DFT results

At the r²SCAN+rVV10 level, trigonal NiScSe in P3, No. 143 shows a volume of 17.8 Å³ per atom. In the lab, La2O3 (Ia-3) shows a volume of 18.62 Å³/atom (diffraction). At the r²SCAN level, rhombohedral La2O3 in R-3m, No. 166 shows a volume of 19.5 Å³ per atom. At the r²SCAN level, hexagonal SiN in P63/mmc, No. 194 shows a volume of 12.0 Å³ per atom. At the r²SCAN level, trigonal Sc2RhO5 in P-3c1, No. 165 shows a volume of 11.0 Å³ per atom. According to r²SCAN, tetragonal MgMn2Pd3 in P4/mmm, No. 123 has a volume of 15.2 Å³ per atom. At the r²SCAN+rVV10 level, monoclinic Pd2HfTaSe6 in C2/m, No. 12 shows a volume of 22.8 Å³ per atom. At the r²SCAN+rVV10 level, monoclinic Ir2AsP3 in P21, No. 4 shows a volume of 15.8 Å³ per atom. At the r²SCAN level, trigonal Cu3InO6 in P-3m1, No. 164 shows a volume of 11.5 Å³ per atom. At the r²SCAN+rVV10 level, Ge2Bi5 in Pmmn shows a volume of 31.7 Å³ per atom. According to r²SCAN+U, triclinic Cs2NiFeO4 in P-1, No. 2 has a volume of 18.1 Å³ per atom. At the r²SCAN level, rhombohedral Sr8Mo6O21 in R3, No. 146 (nonmagnetic calculation) shows a volume of 13.2 Å³ per atom. Experimentally, CsNdCdTe3 (Cmcm) has a volume of 38.20 Å³/atom (293 K, diffraction). According to r²SCAN+rVV10, orthorhombic CsNdCdTe3 in Cmcm, No. 63 has a volume of 38.3 Å³ per atom. According to r²SCAN, orthorhombic In2SiO3 in Pnma, No. 62 has a volume of 19.0 Å³ per atom. According to r²SCAN+U, orthorhombic V2O2(AsO4) in P212121, No. 19 has a volume of 11.1 Å³ per atom. According to r²SCAN+rVV10, orthorhombic TlPb2BiTeSe3 in Pmmm, No. 47 has a volume of 29.8 Å³ per atom. At the LAK level, tetragonal Be2AlP5 in I-4, No. 82 shows a volume of 17.2 Å³ per atom. At the r²SCAN level, monoclinic TaV2C2 in C2/m, No. 12 shows a volume of 11.1 Å³ per atom. At the r²SCAN+rVV10 level, Ag2Cd in Cmcm (no spin) shows a volume of 17.8 Å³ per atom. According to r²SCAN, orthorhombic LaAl2 in Cmmm, No. 65 has a volume of 25.7 Å³ per atom. According to r²SCAN, rhombohedral BaTi2Se5 in R3m, No. 160 has a volume of 25.1 Å³ per atom. According to r²SCAN+rVV10, orthorhombic GaGeSb in Pmma, No. 51 has a volume of 26.8 Å³ per atom. At the r²SCAN level, monoclinic Zn2GeN2 in Pc, No. 7 shows a volume of 12.3 Å³ per atom. At the GGA-PBEsol level, tetragonal MgTi2VN4 in I-4m2, No. 119 shows a volume of 9.1 Å³ per atom. According to r²SCAN, monoclinic Cu3SiO5 in P21/m, No. 11 has a volume of 11.1 Å³ per atom. At the r²SCANh level, tetragonal Zn4AsSe2I in I-42m, No. 121 shows a volume of 24.7 Å³ per atom. At the r²SCAN+U level, monoclinic BaMnTaO5 in C2/m, No. 12 shows a volume of 12.9 Å³ per atom. According to r²SCAN, tetragonal YRh2Si2 in P4/nmm, No. 129 (nonmagnetic calculation) has a volume of 16.4 Å³ per atom. At the r²SCAN+rVV10 level, trigonal InGa3Se6 in P-3m1, No. 164 shows a volume of 23.7 Å³ per atom. According to r²SCAN, monoclinic Ti2SiO6 in P2, No. 3 has a volume of 12.2 Å³ per atom. According to r²SCAN, orthorhombic MgB2O4 in Cmce, No. 64 has a volume of 7.8 Å³ per atom. At the r²SCAN level, Ag2HfTiO5 in Cmm2 shows a volume of 13.8 Å³ per atom. At the r²SCAN+rVV10 level, triclinic LaY3O6 in P1, No. 1 (nonmagnetic calculation) shows a volume of 15.9 Å³ per atom.